Calculated properties

Q: What does r²SCAN give for rhombohedral Pt2Co7Y3 in R-3m, No. 166?
A: The unit-cell parameter a is 5.059 angstrom, the c is 25.24 angstrom, the ρ is 9.522 g/cm3 and the mean nearest-neighbor separation is 2.584 angstrom.

Q: What does HSE06+D3 give for triclinic C6H4F8N2O6 in P-1, No. 2?
A: The unit-cell parameter a is 5.021 angstrom, the b-axis lattice constant is 6.336 angstrom, the c is 9.018 angstrom, the ρ is 2.083 g/cm3, the mean nearest-neighbor separation is 1.260 angstrom and the minimum first-shell coordination distance d_min of H is 1.089 angstrom.

Q: What does r²SCAN give for orthorhombic Cr2B in Fddd, No. 70 (under uniaxial strain of +3% in the [100] direction)?
A: The unit-cell parameter a is 4.315 angstrom, the b-axis lattice constant is 7.237 angstrom, the c is 14.44 angstrom, the ρ is 6.765 g/cm3, the mean nearest-neighbor separation is 2.156 angstrom and the minimum first-shell coordination distance d_min of B is 2.107 angstrom.
When Cr2B (Fddd) is measured, a = 4.261, b = 7.402, c = 14.704 Å (powder, X-ray diffraction, on the paper's own axes). When unstrained Cr2B (orthorhombic, Fddd) is measured, the density is 6.58 g/cm³.

Task: estimate the r²SCAN result for hexagonal CdO in P63mc, No. 186.
Answer: unit-cell parameter a 3.623 angstrom, c 11.62 angstrom, ρ 6.455 g/cm3 and mean nearest-neighbor separation 2.204 angstrom
Experimentally, CdO (Fm-3m) has a density of 8.15 g/cm³ (293 K, crystalline).

Q: What does r²SCAN give for tetragonal ordered Ba0.5Ca0.5O in P4/mmm, No. 123?
A: The unit-cell parameter a is 3.714 angstrom, the c is 5.233 angstrom, the ρ is 4.819 g/cm3 and the mean nearest-neighbor separation is 2.616 angstrom.

Task: estimate the GGA-PBEsol result for Bi-IV (-1.5% equibiaxial strain in (010)).
Answer: unit-cell parameter a 11.17 angstrom, b-axis lattice constant 6.766 angstrom, c 6.439 angstrom, ρ 11.41 g/cm3, mean nearest-neighbor separation 3.289 angstrom and minimum first-shell coordination distance d_min of Bi 3.253 angstrom
Experiment gives Bi (Cmce) a = 4.53, c = 4.87 Å (film, 1 layer, 295 K, STM, on the paper's own axes). Experiment gives unstrained Bi (phase not stated) a density of 9.8 g/cm³ (solid phase).

Task: estimate the r²SCAN result for tetragonal Pd6SbTe2 in I4mm, No. 107.
Answer: unit-cell parameter a 4.125 angstrom, c 20.29 angstrom, ρ 9.768 g/cm3, mean nearest-neighbor separation 2.699 angstrom, minimum first-shell coordination distance d_min of Sb 2.796 angstrom and largest Sb–ligand distance in the first coordination shell 2.917 angstrom

Q: What does GGA-PBEsol give for orthorhombic Au2V in Cmcm, No. 63?
A: The unit-cell parameter a is 8.417 angstrom, the b-axis lattice constant is 4.779 angstrom, the c is 4.779 angstrom, the ρ is 15.37 g/cm3, the mean nearest-neighbor separation is 2.748 angstrom and the minimum first-shell coordination distance d_min of Au is 2.745 angstrom.
As measured, it has a = 8.482, b = 4.81, c = 4.684 Å (diffraction, on the paper's own axes).

Task: estimate the HSE result for tetragonal NbZnAgO4 in I-4, No. 82 (-1.5% equibiaxial strain in (001)).
Answer: unit-cell parameter a 5.146 angstrom, c 8.860 angstrom, ρ 4.673 g/cm3, mean nearest-neighbor separation 1.936 angstrom, minimum first-shell coordination distance d_min of Ag 2.384 angstrom and largest Ag–ligand distance in the first coordination shell 2.384 angstrom

Q: What does r²SCAN+rVV10 give for orthorhombic Cr2OSBr2 in Pmmn, No. 59 (P = 0.5 GPa)?
A: The unit-cell parameter a is 3.373 angstrom, the b-axis lattice constant is 4.441 angstrom, the c is 15.89 angstrom, the ρ is 4.351 g/cm3, the mean nearest-neighbor separation is 2.279 angstrom and the minimum first-shell coordination distance d_min of Cr is 2.094 angstrom.

Q: What does r²SCAN give for monoclinic AuCu5Mg8Ge2 in C2/m, No. 12 (P = 4 GPa)?
A: The unit-cell parameter a is 14.82 angstrom, the b-axis lattice constant is 4.413 angstrom, the c is 7.663 angstrom, the ρ is 5.740 g/cm3, the mean nearest-neighbor separation is 2.671 angstrom and the minimum first-shell coordination distance d_min of Au is 2.716 angstrom.

Task: estimate the GGA-PBEsol result for tetragonal Mn2LaGeSi in I4mm, No. 107.
Answer: unit-cell parameter a 3.982 angstrom, c 10.68 angstrom, ρ 6.850 g/cm3, mean nearest-neighbor separation 2.516 angstrom, minimum first-shell coordination distance d_min of Ge 2.416 angstrom and largest Ge–ligand distance in the first coordination shell 2.416 angstrom

Q: What does r²SCAN give for Mo4Co3Ir in Pmm2 (at 6 GPa)?
A: The unit-cell parameter a is 4.273 angstrom, the b-axis lattice constant is 5.277 angstrom, the c is 4.623 angstrom, the ρ is 11.99 g/cm3, the mean nearest-neighbor separation is 2.591 angstrom and the minimum first-shell coordination distance d_min of Mo is 2.573 angstrom.

Q: What does r²SCAN+D3(BJ) give for SnPt4S3Se7 in P3m1?
A: The unit-cell parameter a is 3.691 angstrom, the c is 26.94 angstrom, the ρ is 8.088 g/cm3 and the mean nearest-neighbor separation is 2.508 angstrom.

Task: estimate the GGA-PBEsol result for tetragonal CoFe6Si in P4/mmm, No. 123 (+0.5% equibiaxial strain in (110)).
Answer: unit-cell parameter a 3.939 angstrom, c 5.576 angstrom, ρ 8.104 g/cm3, mean nearest-neighbor separation 2.413 angstrom, minimum first-shell coordination distance d_min of Si 2.413 angstrom and largest Si–ligand distance in the first coordination shell 2.413 angstrom

Task: estimate the r²SCAN result for trigonal ZrSiC2 in P3m1, No. 156.
Answer: unit-cell parameter a 3.355 angstrom, c 27.45 angstrom, ρ 4.447 g/cm3, mean nearest-neighbor separation 1.965 angstrom, minimum first-shell coordination distance d_min of Si 1.844 angstrom and largest Si–ligand distance in the first coordination shell 2.017 angstrom

Q: What does GGA-PBEsol give for hexagonal Al3Fe2Ce in P6/mmm, No. 191 (remark: doubtful)?
A: The unit-cell parameter a is 5.239 angstrom, the c is 4.030 angstrom, the ρ is 5.768 g/cm3 and the mean nearest-neighbor separation is 2.604 angstrom.

Task: estimate the r²SCAN+D3(BJ) result for MoTe2 in P21/m (at 2 GPa).
Answer: unit-cell parameter a 6.309 angstrom, b-axis lattice constant 3.482 angstrom, c 13.37 angstrom, ρ 7.961 g/cm3, mean nearest-neighbor separation 2.721 angstrom and minimum first-shell coordination distance d_min of Te 2.688 angstrom
When MoTe2 (monoclinic 1T', P21/m) is measured, a = 6.335, b = 3.471, c = 13.853 Å (powder, 300 K, X-ray pair distribution function refinement, on the paper's own axes). When MoTe2 (β, monoclinic, P21/m) at ambient pressure is measured, the density is 7.67 g/cm³.

Q: What does r²SCAN give for Sc2Ag2Cu2CdIn in P-4m2 (remark: doubtful: the k-mesh, or the interpolation on it, may be too coarse)?
A: The unit-cell parameter a is 4.626 angstrom and the c is 6.579 angstrom.

Q: What does HSE06+D3 give for C8H26Ga2N4 in P-1?
A: The unit-cell parameter a is 6.082 angstrom, the b-axis lattice constant is 6.906 angstrom, the c is 8.595 angstrom, the ρ is 1.569 g/cm3 and the mean nearest-neighbor separation is 1.175 angstrom.

Task: estimate the r²SCAN+D3(BJ) result for HfNbPtS6 in P3m1.
Answer: unit-cell parameter a 3.513 angstrom, c 16.96 angstrom, ρ 6.034 g/cm3, mean nearest-neighbor separation 2.464 angstrom, minimum first-shell coordination distance d_min of Nb 2.501 angstrom and largest Nb–ligand distance in the first coordination shell 2.501 angstrom

Q: What does r²SCAN give for CuSbSe in Pmn21?
A: The unit-cell parameter a is 3.843 angstrom, the b-axis lattice constant is 5.267 angstrom, the c is 6.338 angstrom, the ρ is 6.841 g/cm3 and the mean nearest-neighbor separation is 2.569 angstrom.

Q: What does r²SCAN+D3(BJ) give for thiourea (CH4N2S) phase VI in Pnma (at 1 GPa)?
A: The unit-cell parameter a is 6.923 angstrom, the b-axis lattice constant is 24.61 angstrom, the c is 5.490 angstrom, the ρ is 1.621 g/cm3, the mean nearest-neighbor separation is 1.140 angstrom and the minimum first-shell coordination distance d_min of S is 1.707 angstrom.

Q: What does GGA-PBEsol give for rhombohedral DyRbO2 in R-3m, No. 166?
A: The unit-cell parameter a is 3.466 angstrom, the c is 19.34 angstrom, the ρ is 6.933 g/cm3 and the mean nearest-neighbor separation is 2.450 angstrom.
In the lab, it shows a = 3.48, c = 19.4 Å (α-NaFeO2 type).

Q: What does HSE give for SrMgF4 in Cmcm?
A: The unit-cell parameter a is 4.038 angstrom, the b-axis lattice constant is 14.81 angstrom, the c is 5.540 angstrom, the ρ is 3.766 g/cm3 and the mean nearest-neighbor separation is 2.049 angstrom.
Measurements on SrMgF4 (Cmcm) find a density of 3.9 g/cm³ (X-ray density, X-ray powder diffraction).

Task: estimate the r²SCAN result for Pt3Ag7 in C2/m.
Answer: unit-cell parameter a 14.55 angstrom, b-axis lattice constant 4.058 angstrom, c 5.714 angstrom, ρ 13.47 g/cm3, mean nearest-neighbor separation 2.834 angstrom and conventional unit cell angle β 101.7 deg

Q: What does GGA-PBEsol give for SmCo3B2 in P6/mmm (-3.6% uniaxial strain along [0001])?
A: The unit-cell parameter a is 5.132 angstrom, the c is 2.787 angstrom, the ρ is 9.111 g/cm3, the mean nearest-neighbor separation is 2.159 angstrom, the minimum first-shell coordination distance d_min of Sm is 2.787 angstrom and the largest Sm–ligand distance in the first coordination shell is 2.963 angstrom.
As measured, unstrained SmCo3B2 (P6/mmm) has a = 5.079, c = 3.031 Å (diffraction).

Task: estimate the r²SCAN result for MgPt5Al2 in I4/mmm.
Answer: unit-cell parameter a 4.032 angstrom, c 14.59 angstrom, ρ 14.75 g/cm3 and mean nearest-neighbor separation 2.643 angstrom

Q: What does r²SCAN give for monoclinic ordered Si2.5Sn1.5C in Cm, No. 8 (under uniaxial strain of +2% in the [010] direction)?
A: The unit-cell parameter a is 13.72 angstrom, the b-axis lattice constant is 3.378 angstrom, the c is 9.994 angstrom, the ρ is 4.568 g/cm3 and the mean nearest-neighbor separation is 2.143 angstrom.

Q: What does HSE give for wolframite WNiO4 (under uniaxial strain of +1.5% in the [010] direction)?
A: The unit-cell parameter a is 4.590 angstrom, the b-axis lattice constant is 5.759 angstrom, the c is 4.900 angstrom, the ρ is 7.859 g/cm3, the mean nearest-neighbor separation is 1.873 angstrom and the minimum first-shell coordination distance d_min of O is 1.797 angstrom.
In the lab, WNiO4 (P2/c) shows a = 4.599, b = 5.661, c = 4.907 Å (powder, on the paper's own axes).

Q: What does GGA-PBEsol give for tetragonal PtCoIr2 in P4mm, No. 99 (parallel magnetic moments)?
A: The unit-cell parameter a is 2.692 angstrom, the c is 7.421 angstrom, the ρ is 19.71 g/cm3 and the mean nearest-neighbor separation is 2.610 angstrom.

Task: estimate the r²SCAN result for Sc3HfZn4 in P4/mmm.
Answer: unit-cell parameter a 3.306 angstrom, c 13.35 angstrom, ρ 6.545 g/cm3 and mean nearest-neighbor separation 2.865 angstrom